Computed values

| Formula | Symmetry | Case | Functional | Remark | Result | lab value |
|---|---|---|---|---|---|---|
| LiF | - | (110) biaxial strain, ε = +1.6% | HSE06+BSE | - | Eb (lowest direct exciton) 2.109 eV; first bright exciton energy EX 9.080 eV; index of refraction at 589 nm (excitons included) 1.478 | unstrained LiF (Fm-3m): exciton binding energy 1600 meV, or 1.6 eV, refractive index 1.392 (single crystal, visible) |
| AsTe₂ | C2/m, No. 12 | [001]–[010] shear strain: +3% | HISS | - | calculated band gap 0.00 eV | - |
| V3Mo | P4/mmm | - | DFT (PBEsol) | - | electronic DOS in a window of about ±0.2 eV centered on the Fermi energy 1.431 states/eV per atom; mean magnitude of the group velocity on the Fermi surface 3.800 10⁵ m/s; second-order elastic constant C11 261.6 GPa; second-order elastic constant C12 224.2 GPa; second-order elastic constant C13 167.2 GPa; second-order elastic constant C33 322.1 GPa | - |
| ordered Cd₀.₂Hg₀.₂Zn₀.₆S | R3m, No. 160 | - | PET-OMAD-S (machine-learned potential) | - | heat of formation -0.63 eV atom⁻¹ | - |
| Cd3ZnTe4 | Pmm2 | - | B1WC | - | calculated band gap 1.52 eV | - |
| In₆PN₄Sb | P3m1, No. 156 | - | PET-MAD-S 1.6 (machine-learned potential) | without LO-TO splitting | highest optical phonon frequency at Γ 563 cm-1 | - |
| Si₄GeC₃ | P4̄3m, No. 215 | - | DFT-LDA | - | electronic DOS in a window of about ±0.4 eV centered on the Fermi energy 0.165 states/eV per atom; mixing enthalpy with respect to F4̄3m SiC and F4̄3m SiGe 397.1 meV atom⁻¹ | - |
| FeSi | Pm-3m | at 9 GPa | PET-OMAD-S (machine-learned potential) | - | G_Hill 145.1 GPa; polycrystalline Young's modulus (Hill) 371.9 GPa; second-order elastic constant C11 445.1 GPa; second-order elastic constant C12 203.8 GPa; second-order elastic constant C44 164.1 GPa; Hill-averaged Poisson ratio 0.282 | FeSi (P213) at ambient pressure: shear modulus 116.5 GPa (ultrasonic interferometry with synchrotron X-rays), Young's modulus 310 GPa |
| NbYO₄ | Cmcm, No. 63 | - | r2SCAN meta-GGA | - | lowest q = 0 optical phonon frequency ν_opt (minus sign if imaginary) 104.3 cm-1; mean clamped-ion dielectric constant 3.425; mean long-wavelength refractive index 1.851 | - |
| Sr₃Ba₃Te₂Se₄ | C2, No. 5 | - | DFT (PBEsol) | - | speed of sound (shear waves, polycrystal) 2.146 km/s; Debye temperature from elastic constants 217.6 K | - |
| Ba₂NaSbO | P4/mmm, No. 123 | - | ωB97X | - | calculated band gap 4.37 eV | - |
| CuPtMo₂ | Pmm2, No. 25 | - | HSE06 hybrid DFT | - | lowest q = 0 optical phonon frequency ν_opt (minus sign if imaginary) 80.49 cm-1 | - |
| CuMgKSe₂ | P2/c, No. 13 | - | HLE16 | - | mean clamped-ion dielectric constant 3.553; mean long-wavelength refractive index 1.885 | - |
| ScZrRuCo | P4mm | -2.4% biaxial strain in the (100) plane | r2SCAN meta-GGA | - | unit cell dimension c 6.157 Å; density ρ 7.852 g/cm³; mean nearest-neighbour distance 2.718 Å; min. Co–1NN distance 2.698 Å; longest Co–neighbour distance in the first coordination sphere 3.253 Å; strain along the (100) plane normal 1.504 % | - |
| Cd₂ZnSeTe₂ | P3m1, No. 156 | - | r2SCAN meta-GGA | doubtful: it includes the strain energy of another functional's geometry | heat of formation -0.57 eV atom⁻¹ | - |
| PdPtHf₄ | P4/mmm, No. 123 | ε_[001] = +1.2%, uniaxial | r2SCAN+SOC | - | mean atomic volume 19.3 Å^3/atom | - |
| LaMg3 | P63/mmc | - | r2SCAN meta-GGA | - | phonon-limited basal-plane resistivity at 300 K 125.9 μΩ cm; ρph(300 K) along c 86.91 μΩ cm; dimensionless electron–phonon coupling λel-ph 0.564; electronic mean free path ℓ at 300 K 2.331 nm | - |
| InCdCaNaBr₆ | R3, No. 146 | - | DFT-LDA | - | heat of formation -1.73 eV atom⁻¹ | - |
| AuPtHf₂ | Cmmm, No. 65 | - | r2SCAN meta-GGA | - | density ρ 16.57 g/cm³; mean nearest-neighbour distance 2.900 Å; lattice parameter along the a axis 6.663 Å; length of lattice vector b 6.674 Å; unit cell dimension c 3.377 Å; average Hf-site bond length (12 nearest neighbors) 3.045 Å | - |
| Cu₂PdFe | P4mm, No. 99 | ε_[100] = -2%, uniaxial | DFT (PBEsol) | - | lowest q = 0 optical phonon frequency ν_opt (minus sign if imaginary) 120.0 cm-1 | - |
| Ti₂PbSrO₆ | Pmm2, No. 25 | - | PET-OMat-S (machine-learned potential) | doubtful: it relaxed to a cell whose proportions differ from the given one's by over 8% | mean atomic volume 13.9 Å^3/atom | - |
| Pb₄MgS₅ | R3m, No. 160 | - | r2SCAN meta-GGA | - | reciprocal of the direction-averaged inverse hole effective mass 1.011 m_e | - |
| Mo₂TiTa | Cmmm, No. 65 | at the lattice parameters of TaWMo₂ | DFT (PBEsol) | - | dimensionless electron–phonon coupling λel-ph 0.796; electronic mean free path ℓ at 300 K 4.155 nm | - |
| CuWTi | I4mm, No. 107 | - | DFT (PBEsol) | - | density ρ 11.39 g/cm³; mean nearest-neighbour distance 2.630 Å; lattice parameter along the a axis 3.185 Å; unit cell dimension c 8.487 Å; average Cu-site bond length (10 nearest neighbors) 2.683 Å | - |
| GaZnTiHf | I4̄m2, No. 119 | - | HSE06 hybrid DFT | - | Debye temperature from elastic constants 305.6 K | - |
| chalcopyrite InCuTe₂ | - | [110]–[001] shear strain: +3.6% | r2SCAN meta-GGA | - | E_strained − E_unstrained 3.660 meV atom⁻¹; τ_shear 1.076 GPa | - |
| Rh₂NbW₃ | Fmm2, No. 42 | - | WC | - | electronic DOS in a window of about ±0.2 eV centered on the Fermi energy 1.023 states/eV per atom | - |
| In₂Ag₃Au | Amm2, No. 38 | - | r2SCAN meta-GGA | - | mean atomic volume 18.9 Å^3/atom | - |
| H5NCl2 | Imm2 | at 8 GPa | DFT-LDA | - | calculated band gap 6.13 eV | - |
| MgCu₂SiS₄ | I4̄2m, No. 121 | - | AK13 | - | reciprocal of the direction-averaged inverse hole effective mass 1.092 m_e | - |
| ordered W₀.₇₅Mo₀.₂₅O₂ | Pmm2, No. 25 | - | rVV10 | - | mean atomic volume 11.7 Å^3/atom | - |
| InZn₅V₂ | C222, No. 21 | - | HSE12s | - | total magnetic moment per atom 0.76 μ_B/atom | - |